DFT results

In experiments on Mo0.5W0.5Se2 (monolayer, P63/mmc), the optical gap is 1.57 eV (monolayer, 300 K, photoluminescence). With DFT (LDA), we obtain for a neutral W-on-Mo antisite in WMoSe4 [Pmmn] (24-atom cell) a calculated widest gap near the Fermi level of 0.885 eV and a calculated gap between filled and empty levels of 0.885 eV.
With HSE06@PBE, we obtain for trigonal ZnCdMg$_{4}$O$_{6}$ [P$\bar{3}$m1, trigonal] a calculated widest gap near the Fermi level of 3.944 eV and a calculated gap between filled and empty levels of 3.944 eV.
When undoped BaTiO3 (tetragonal, P4mm) is measured, the band gap is 3.3 eV. Calculations on Sr substituting for Ba in BaTiO3 [Amm2] (1 in 8) with r²SCANh yield a calculated widest gap near the Fermi level of 3.310 eV and a calculated gap between filled and empty levels of 3.310 eV.
With PBE0@PBE, we obtain for $\mathrm{Mg_{Zn}}^{0}$ (site 2 of 2) in trigonal Zn$_{5}$MgO$_{6}$ [P31m, trigonal] (36-atom cell) a calculated widest gap near the Fermi level of 3.706 eV and a calculated gap between filled and empty levels of 3.706 eV.